Computed values

chalcopyrite MgSiN2, neutral magnesium-on-silicon antisite defect (Mg_Si), 32-atom supercell / PBEsol / average nearest-neighbor outward relaxation at the defect site 0.255 angstrom / largest displacement magnitude among host-lattice atoms 0.265 angstrom
famatinite Cu3SbS4 (space group I-42m), Si substituting for Sb, 1 in 4 / PBEsol / cell parameter a 5.285 angstrom / c-axis lattice parameter 10.57 angstrom / ⟨d⟩ from the doped site to its 4 NNs 2.176 angstrom / change in average atomic volume -2.836 %
antifluorite Li2Se, iodine incorporated on the selenium sublattice (I_Se), on 1 of 16 sublattice sites / r2SCAN / ΔE_sub 2.65 eV
stannite-type CuZn2GaS4, tin incorporated on the gallium sublattice (Sn_Ga), on 1 of 4 sublattice sites / PBEsol / ΔE_sub 1.80 eV
MgZn5Te6 (space group P1) / WC / calculated width of the largest electronic gap close to EF 1.518 eV / calculated E_LUMO − E_HOMO 1.518 eV
ordered Ta0.5Nb0.5MoP2 (space group Amm2, #38) / r2SCAN / average DOS within approximately ±0.4 eV of the Fermi level 0.419 states/eV per atom
Ga2AlAs3 (space group Imm2), (010) surface, 12.1 Å film / PBEsol / surface energy 0.67 J/m²
ZrSnS4 (space group Imma, #74) / PBEsol / hole eff. mass (directional harmonic avg.) 0.636 m_e
Bi5SbTe9 (space group Cm, #8), ultrathin sheet, 1-layer / PBE+D3(BJ) / IP 5.25 eV
AgP2BiSe6 (space group R-3, #148), ultrathin sheet, 4L / PBE+D3(BJ) / energy of cleavage 0.38 J/m²
FeCoNi (space group I4mm, #107), (1 0 0) face, 3.7-Å-thick slab / PBE / magnetic moment 1.83 μB/atom
zinc blende ZnS (space group F-43m, #216) / LDA / cell parameter a 5.304 angstrom / volumetric mass density 4.338 g cm⁻³ / mean nearest-neighbour (NN) spacing 2.297 angstrom / average distance between S and its 4 nearest neighbours 2.297 angstrom [experiment: a = 5.43 Å (zinc blende), density 4.09 g/cm³ (sphalerite)]
SiAs, ultrathin sheet / r²SCAN+D3(BJ) / IP 5.58 eV
GeSi3 (space group C2/m), (001) surface, 13.4 Å film, hydrogen-capped / r2SCAN / IP 4.90 eV
TaNbW2O8 (space group Cmm2), (010) surface, 3.5 Å film / PBE (remark: doubtful) / average DOS within approximately ±0.2 eV of the Fermi level 0.191 states/eV per atom
NiCuZn2 (space group Pmmm), neutral Ni vacancy, 32-atom cell / PBEsol / average nearest-neighbor outward relaxation at the defect site -0.014 angstrom / largest displacement magnitude among host-lattice atoms 0.054 angstrom
BiSbCr2O6 (space group R3, #146) / PBE+U (remark: doubtful: it includes the strain energy of another functional's geometry) / alloy formation enthalpy from the R32 parent compounds BiCrO3 and SbCrO3 -1.760 meV/atom
ordered Ge1.5Si1.5N4 (space group R-3m, #166), neutral silicon-on-germanium antisite defect (Si_Ge), 28-atom supercell, elemental reference states / PBE / energy of formation -2.52 eV
ordered Hf0.5Zr0.5S2 (space group P2/m, #10), arsenic incorporated on the sulfur sublattice (As_S) (next to 1 Hf and 2 Zr), +2% biaxial strain in the (100) plane ({0001} of the parent hexagonal lattice), 1 in 16 substituted / vdW-DF-cx (remark: doubtful: it includes the strain energy of another functional's geometry) / ΔE_sub 2.74 eV
Hf2NbN3 (space group P-3m1), W substituting for Nb, 1 in 4 / PET-OMAD-S (machine-learned potential) / ΔE_sub 2.52 eV
GaTe (space group R3m), sheet, 1 layer / HSE06@PBE / calculated bandgap 2.08 eV [experiment: GaTe (C2/m): band gap 1.67 eV (nanostructure, 4 layers, room-temperature photoluminescence peak)]
Ru5Ni (space group Pmn21), (100) surface, 5.4 Å film / PBE / WF 4.52 eV
MgZnO2 (space group R-3m), (11-20) surface, 9.1 Å film / rSCAN / calculated bandgap 1.54 eV [experiment: Mg0.5Zn0.5O (alloy): band gap 4.5 eV (film, metastable solid solution)]
CdI2 (space group R3m, #160), ultrathin sheet, 1-layer / HSE06+D3(BJ) / calculated bandgap 3.43 eV [experiment: bulk CdI2 (P63mc): band gap 3.47 eV (an indirect gap, at an unstated temperature, from the absorption edge)]
Ti3Nb2N5 (space group I4/mmm), (110) surface, 4.3 Å film / PBE (remark: doubtful: it includes the strain energy of another functional's geometry) / surface energy 1.19 J/m²
FeCo2, film, in (001) orientation,, approximately 8 Å in thickness, {0001}-oriented in the parent hexagonal frame, manganese in place of the outermost iron / PBEsol / mean nearest-neighbour (NN) spacing 2.394 angstrom / thickness between the outermost atoms 6.603 angstrom / substituent–host nearest-neighbor distance in the film 2.498 angstrom
Zn5Se3Te2 (space group Imm2) / PBEsol (remark: doubtful) / mean electronic dielectric constant ε∞ 8.336 / n_avg (long-wavelength limit, mean over directions) 2.887
ordered Ge0.5Si2.5N4 (space group I-4, #82), indium incorporated on the silicon sublattice (In_Si) (site 2 of 2), on 1 of 10 sublattice sites / RPBE / net spin magnetic moment per cell 0.998 μB / largest atomic spin magnetic moment 0.083 μB
SrCuSb (space group P63/mmc, #194), neutral strontium vacancy (V_Sr), 24-atom supercell, elemental reference states / SevenNet-0 (machine-learned potential) / energy of formation 2.99 eV
SnS2 (space group Fd-3m) / PET-OMAD-S (machine-learned potential) / formation energy from the elements -0.44 eV/atom [experiment: SnS2 (P-3m1): formation enthalpy -167.4 kJ/mol, or -0.5783 eV/atom (298 K)]
Mg3ZnCd2Te6 (space group Cm, #8), (0 1 0) face, 6.8-Å-thick slab / r2SCAN / mean nearest-neighbour (NN) spacing 2.717 angstrom / distance between the top and bottom atomic planes of the slab 4.930 angstrom / min. internuclear distance 2.651 angstrom
LiBaBi (space group P-62m, #189), (10-10) face, 14.5-Å-thick slab / LDA / electron affinity (EA) 2.36 eV